DFT results

Al4In7GaN12 (space group P3m1)
functional: PBEsol
directionally averaged hole effective mass (harmonic mean): 0.213 mₑ

RhTe (space group F-43m)
functional: PET-OMAD-S (machine-learned potential)
V/N: 25.2 Å³/atom
observed: RhTe (P63/mmc): volume 19.51 Å³/atom (diffraction)

InGa3AlP5 (space group R3m)
functional: GFN1-xTB (tight binding)
remark: without LO-TO splitting
highest Γ-point phonon frequency: 396 1/cm

AuCuSn2 (space group P-3m1), ε_biax = +1.5% in the (0001) plane
functional: PBEsol
unit cell dimension a: 4.288 angstrom
c-axis length: 15.69 angstrom
crystal density: 9.928 g/cm^3
mean distance to the closest neighbouring atom: 2.666 angstrom
shortest Au–X distance (X in the first shell): 2.596 angstrom
distance from Au to its farthest first-shell neighbor: 2.855 angstrom

Au2CdSnTe4 (space group I-42m), P = 1 GPa
functional: PBEsol
unit cell dimension a: 6.370 angstrom
c-axis length: 12.57 angstrom
crystal density: 7.395 g/cm^3
mean distance to the closest neighbouring atom: 2.715 angstrom
mean bond length between the Au site and its 4 nearest neighbours: 2.683 angstrom

SnCdO2 (space group P4/nmm), in the SnZnO2 lattice
functional: rev-vdW-DF2
mean distance to the closest neighbouring atom: 2.173 angstrom
mean bond length between the Cd site and its 4 nearest neighbours: 2.131 angstrom

YSc2In2N5 (space group R3m)
functional: revPBE
remark: doubtful: it includes the strain energy of another functional's geometry
formation enthalpy: -1.00 eV/atom

Y4Al4Ge3Si (space group Amm2)
functional: PBEsol
distance from Ge to its farthest first-shell neighbor: 3.048 angstrom

TaNb2C3 (space group Immm), (001) biaxial strain, ε∥ = +1.5%, ε⊥ = 0
functional: PBE
density of electronic states g(E) within roughly 0.2 eV on either side of the Fermi level: 0.355 states/eV per atom
elastic strain energy: 11.33 meV per atom
mean biaxial stress (tension positive): 10.50 GPa

Ga3NPAs (space group Cm), ε_biax = +0.5% in the (001) plane
functional: PBE
density of electronic states g(E) within roughly 0.4 eV on either side of the Fermi level: 0.029 states/eV per atom

10H-SiC (space group P3m1), -1% uniaxial strain along [0001]
functional: GFN1-xTB (tight binding)
electron band mass: 0.61 mₑ
observed: unstrained SiC (phase not stated): electron mass 0.6 m_e

hexagonal-diamond germanium, +3% [1-100]/[0001] shear strain
functional: Tersoff (force field)
lowest Γ-point phonon frequency excluding acoustic modes (imaginary reported as negative): 109.3 1/cm

Ge2N2O (space group Cmc21), +1.5% biaxial strain in the (001) plane
functional: PBE
computed minimum vertical band gap: 2.397 eV

zirconia (space group P42/nmc), +3% uniaxial strain parallel to [110]
functional: PBEsol
unit cell dimension a: 3.628 angstrom
c-axis length: 5.159 angstrom
crystal density: 6.030 g/cm^3
mean distance to the closest neighbouring atom: 2.086 angstrom
shortest O–X distance (X in the first shell): 2.086 angstrom
distance from O to its farthest first-shell neighbor: 2.086 angstrom
observed: unstrained ZrO2 (tetragonal, P42/nmc): a = 5.11 Å (face-centred fluorite-type cell), density 6.1 g/cm³ (high-temperature form)

LuHfNbAl (space group Pmm2)
functional: PET-OMat-S (machine-learned potential)
formation enthalpy: -0.03 eV/atom

titanium dioxide, two-dimensional crystal
functional: LDA
lowest Γ-point phonon frequency excluding acoustic modes (imaginary reported as negative): 204.4 1/cm

pyrochlore Gd2Mo2O7, +1% strain along the [001] axis, no transverse cell relaxation
functional: PET-OMat-S (machine-learned potential)
elastic strain energy: 1.166 meV per atom
tension-positive uniaxial stress: 2.790 GPa

ScTaO2 (space group Pnnm), ε_biax = +0.5% in the (100) plane
functional: PBEsol
distance from O to its farthest first-shell neighbor: 2.249 angstrom
relative change in the (100) interplanar spacing: -0.278 %

Sn4C3Ge (space group Pmm2)
functional: LDA
lowest Γ-point phonon frequency excluding acoustic modes (imaginary reported as negative): -41.64 1/cm

L10 iron platinum (space group P4/mmm)
functional: r2SCAN
density of electronic states g(E) within roughly 0.2 eV on either side of the Fermi level: 0.610 states/eV per atom
mean Fermi velocity ⟨vF⟩: 5.382 10⁵ m/s
electron spin polarization in an energy window around EF: -54.93 %
largest atomic spin magnetic moment: 3.282 μB
observed: ordered moment 2.8 μB (for Fe, by neutron diffraction, on a bulk sample)

InVAs2I2 (space group Cm)
functional: vdW-DF-cx
remark: doubtful
density of electronic states g(E) within roughly 0.2 eV on either side of the Fermi level: 0.387 states/eV per atom
electron spin polarization in an energy window around EF: 19.74 %

NiCo2PtAl2 (space group P-4m2)
functional: EAM (force field)
remark: doubtful: it relaxed to a cell whose proportions differ from the given one's by over 8%
lowest Γ-point phonon frequency excluding acoustic modes (imaginary reported as negative): -48.70 1/cm

lithium indium oxide (space group I41/amd)
functional: PBEsol+D3(BJ)
electron band mass: 0.29 mₑ

cubic tetranickel nitride, ε_biax = +1% in the (110) plane
functional: r2SCAN
density of electronic states g(E) within roughly 0.2 eV on either side of the Fermi level: 1.286 states/eV per atom
electron spin polarization in an energy window around EF: -65.70 %
largest atomic spin magnetic moment: 0.771 μB